Task: estimate the DFT (r2SCAN) result for a sheet of CrGeTe3 (+1.2% biaxial strain in its plane).
Answer: largest spin moment on one atom 2.984 μB

Task: estimate the DFT-LDA result for rhombohedral MgN2Sn (R3m) (+2% (11-20) biaxial strain).
Answer: calculated band gap 0.00 eV
Measurements on unstrained MgN2Sn (alloy, Fm-3m) find a band gap of 2.3 eV.

Q: What does hybrid DFT (HSE06) give for 4H-S2Sn (P63mc)?
A: The calculated band gap is 1.93 eV.
Experimentally, it has a band gap of 2.22 eV (4-layer polytype, optical absorption).

Task: estimate the DFT (PBEsol) result for rhombohedral BaO3Ti.
Answer: static dielectric constant 49.6
In the lab, it shows a static permittivity of 500 (trigonal, 173 to 203 K, approximate, below 1e8 Hz).

Q: What does DFT (PBEsol) give for CoPt6Si (P4/mmm)?
A: The density of states within about 0.4 eV of the Fermi level is 1.028 states/eV per atom and the largest spin moment on one atom is 2.101 μB.

Task: estimate the LAK result for rhombohedral AlI6Ti (R3) (remark: doubtful: it includes the strain energy of another functional's geometry).
Answer: formation energy -0.95 eV/atom

Q: What does DFT (PBE) give for RbGaF4 (I-4m2)?
A: The elastic Debye temperature is 170.8 K.

Q: What does PW91 give for wurtzite InN (P63mc)?
A: The lowest optical phonon at the zone centre (negative if imaginary) is 82.93 cm⁻¹.

Task: estimate the DFT (PBEsol) result for Nb4FeSi (P4/mcc).
Answer: volume 15.8 Å³/atom

Q: What does DFT-LDA give for monoclinic GeNiPtSi (Pm)?
A: The volume is 13.8 Å³/atom.

Task: estimate the DFT (PBE) result for hexagonal C2NbTa (P-6m2).
Answer: density of states within about 0.2 eV of the Fermi level 0.461 states/eV per atom

Q: What does SevenNet-0 (machine-learned potential) give for NbSiC2 (P63mc) (remark: doubtful: it relaxed to a cell whose proportions differ from the given one's by over 8%; without LO-TO splitting)?
A: The highest zone-center phonon is 782 cm-1.

Task: estimate the DFT-LDA result for Pb2Al (I4/mmm).
Answer: calculated band gap 0.00 eV

Task: estimate the MACE-MPA-0 (machine-learned potential) result for triclinic BiGe2SbTe5 (P1) (P1 chemical order, 44% hetero-pairs).
Answer: energy relative to the Cm order 0.304 meV/atom

Q: What does DFT (PBEsol) give for vacancy-ordered double perovskite Cl6Rb2Sn (remark: without LO-TO splitting)?
A: The highest zone-center phonon is 299 cm-1.
When it is measured, the highest zone-centre phonon is 318 cm⁻¹ (at room temperature, by Raman spectroscopy, on small crystals).

Q: What does DFT (PBEsol) give for IrCoAl2 (P4/mmm)?
A: The density is 10.26 g/cm³, the mean distance to the nearest neighbour is 2.498 Å, the lattice constant a is 2.922 Å, the lattice constant c is 5.787 Å and the mean distance from the Ir site to its 8 nearest neighbours is 2.575 Å.

Q: What does DFT-LDA give for tetragonal AgCuNi (I4mm) (at 3 GPa)?
A: The volume is 12.1 Å³/atom.

Task: estimate the DFT-LDA result for orthorhombic AgH2Li (Pmn21).
Answer: calculated smallest direct gap 1.733 eV

Task: estimate the DFT (PBEsol) result for rhombohedral GaInO3 (R3c).
Answer: lattice constant a 5.257 Å, lattice constant c 13.79 Å, density 7.021 g/cm³ and mean distance to the nearest neighbour 1.978 Å

Q: What does DFT (PBEsol) give for hexagonal Al2O6PbZn (P-6m2) (at the lattice parameters of ZnSc2PbO6)?
A: The density of states within about 0.2 eV of the Fermi level is 0.216 states/eV per atom.

Task: estimate the DFT (r2SCAN) result for orthorhombic CO6Si2 (C222) (remark: doubtful: it includes the strain energy of another functional's geometry).
Answer: formation energy -2.26 eV/atom

Q: What does DFT (PBEsol) give for orthorhombic MoNb (Cmm2) (-0.5% (001) biaxial strain)?
A: The density of states within about 0.2 eV of the Fermi level is 0.634 states/eV per atom, the energy relative to the unstrained cell is 0.927 meV/atom and the mean in-plane stress, positive in tension is -1.683 GPa.

Q: What does PBEsol+D3(BJ) give for stannite-type Ag2S4SnZn?
A: The calculated band gap is 0.28 eV.

Q: What does DFT (PBEsol) give for tetragonal Au2Cu2SbSn (I4mm)?
A: The density of states within about 0.2 eV of the Fermi level is 0.313 states/eV per atom, the Drude plasma energy (mean over directions) is 6.415 eV, the Drude plasma energy (in the basal plane) is 7.265 eV, the Drude plasma energy (along c) is 4.229 eV, the resistivity times mean free path, ρλ (mean over directions) is 11.98 10⁻¹⁶ Ω m² and the resistivity times mean free path, ρλ (in the basal plane) is 9.908 10⁻¹⁶ Ω m².

Task: estimate the optB86b-vdW result for orthorhombic MgPb2S2Se (Imm2) (+1% (100) biaxial strain) (remark: doubtful).
Answer: hole mass (harmonic mean over directions) 0.350 m_e

Task: estimate the DFT (PBE) result for low cristobalite (O2Si).
Answer: volume 15.3 Å³/atom
Measurements on O2Si (P41212) find a volume of 14.40 Å³/atom (338 K, diffraction).

Task: estimate the DFT (PBEsol) result for a sheet of InSe (-1.5% biaxial strain in its plane).
Answer: ionization potential 6.09 eV

Task: estimate the DFT (PBE) result for monoclinic HfSi4Ti2Zr (Pm) (+3% (010) biaxial strain).
Answer: density of states within about 0.2 eV of the Fermi level 0.342 states/eV per atom

Task: estimate the DFT-LDA result for hexagonal AlBNSb (P-6m2).
Answer: volume 16.4 Å³/atom

Q: What does SevenNet-l3i5 (machine-learned potential) give for hexagonal HfRe2 (P63/mmc) (+0.75% (0001) biaxial strain)?
A: The lowest optical phonon at the zone centre (negative if imaginary) is 57.47 cm⁻¹.

Task: estimate the GW (G₀W₀@PBE) result for LaAgO2 (R-3m) (at 10 GPa).
Answer: calculated band gap 3.73 eV

Q: What does DFT-LDA give for trigonal Cu3S4Zn (P3m1)?
A: The formation energy is -0.43 eV/atom.